Computed values

crystal & space group & case & method & remark & result & measured \\
\hline
cubic Laves phase CaAl$_2$ & - & - & DFT (PBEsol) & - & lattice parameter a 7.943 Å; theoretical density 2.493 g/cm³; avg. NN distance r$_{NN}$ 2.970 Å & a = 8.02 Å (C15 Laves), density 2.405 g/cm³ (X-ray density) \\
MgZn$_2$O$_3$ & I$\bar{4}$m2 & - & DFT (PBEsol) & - & electron band mass 0.22 m_e & - \\
GaAl2P3 & I-4m2 & - & DFT (PBEsol) & without LO-TO splitting & highest-frequency Γ mode without LO–TO splitting 448 1/cm & - \\
NaPCO & R3m & - & r2SCAN meta-GGA & - & formation enthalpy -0.60 eV atom⁻¹ & - \\
Si2N2O & Cmc21 & at 1.5 GPa & PET-OMat-S (machine-learned potential) & - & mean phonon thermal conductivity κ$_{ph}$ at a temperature of 300 K 69.23 W m-1 K-1; orientation-averaged phonon thermal conductivity at 300 K for isotopically pure material 70.25 W m-1 K-1 & - \\
CsAu (cesium auride) & Pm$\bar{3}$m & -1.2% strain applied along the [001] axis & HSE06@PBE & - & calculated band-gap energy 1.00 eV & unstrained CsAu (Pm-3m): optical gap 2.5 eV (strong excitonic absorption threshold, weaker absorption at lower energies, optical absorption) \\
BaS$_3$ (barium trisulfide) & P$\bar{4}$2$_1$m & - & HSE06 hybrid DFT & - & calculated lowest direct bandgap 2.419 eV & BaS3 (P-421m): optical gap 2.6 eV (give or take 0.1, at room temperature, from a Tauc plot of transmittance, on a polycrystalline film) \\
hcp magnesium & P6$_3$/mmc & ε$_{biax}$ = +3% in the (10$\bar{1}$0) plane & PBE+rVV10L & doubtful & average v$_F$ 9.633 10⁵ m/s; strain energy 4.394 meV/atom & - \\
WC-type TaC & P-6m2 & - & r2SCAN meta-GGA & - & product of resistivity and electron mean free path in the ab plane 5.983 10⁻¹⁶ Ω m²; ρ × λ parallel to the c axis 11.38 10⁻¹⁶ Ω m² & - \\
hcp rhenium & - & ε$_{biax}$ = +2.4% in the (0001) plane & r2SCAN meta-GGA & - & lowest optical phonon frequency at Γ (imaginary shown as negative) 52.06 1/cm; ρ$_{ab}$ (phonon-limited, 300 K) 30.84 micro-ohm cm; 300 K lattice-scattering resistivity along c 21.37 micro-ohm cm; EPC constant λ 1.168; electronic mean free path ℓ at 300 K 2.679 nm & unstrained Re (P63/mmc): resistivity 17.5 μΩ cm (single crystal, in the basal plane, 275 K), electron–phonon coupling constant 0.46 (by McMillan's formula); unstrained Re (hcp, P63/mmc): resistivity 17.63 μΩ cm (single crystal, along c, 300 K) \\
OsO2 & P42/mnm & at 5 GPa & DFT (PBE) & - & electronic DOS in a window of about ±0.2 eV centered on the Fermi energy 0.476 states/eV per atom & - \\
Sc$_2$InYN$_4$ & R$\bar{3}$m & - & PET-OMAD-S (machine-learned potential) & - & elastic stiffness c44 100.6 GPa; ν$_H$ 0.236; polycrystalline longitudinal sound velocity 7.452 km/s; isotropic aggregate V$_S$ 4.382 km/s; Debye temperature Θ$_D$ from the average sound velocity 627.1 K & - \\
RuIr & P4/mmm & - & DFT (PBEsol) & - & electronic DOS in a window of about ±0.2 eV centered on the Fermi energy 0.886 states/eV per atom; average v$_F$ 7.064 10⁵ m/s; G$_{Hill}$ 245.8 GPa; Hill Young's modulus E$_H$ 604.3 GPa; elastic stiffness c11 738.9 GPa; elastic stiffness c12 135.7 GPa & - \\
GaAl$_2$N$_3$ & I4/mmm & ε$_{biax}$ = -0.75% in the (100) plane & DFT-LDA & - & atomic volume 8.4 Å3/atom & - \\
Sc$_3$PbC & Pm$\bar{3}$m & - & PET-OMAD-S (machine-learned potential) & - & G$_{Hill}$ 78.74 GPa; Hill Young's modulus E$_H$ 186.1 GPa; elastic stiffness c11 219.7 GPa; elastic stiffness c12 36.16 GPa; elastic stiffness c44 71.07 GPa; ν$_H$ 0.181 & - \\
Cu$_2$MoRu & P4/mmm & fixed Ti$_2$MoRu cell & DFT-LDA & - & electronic DOS in a window of about ±0.2 eV centered on the Fermi energy 0.979 states/eV per atom; average v$_F$ 3.525 10⁵ m/s & - \\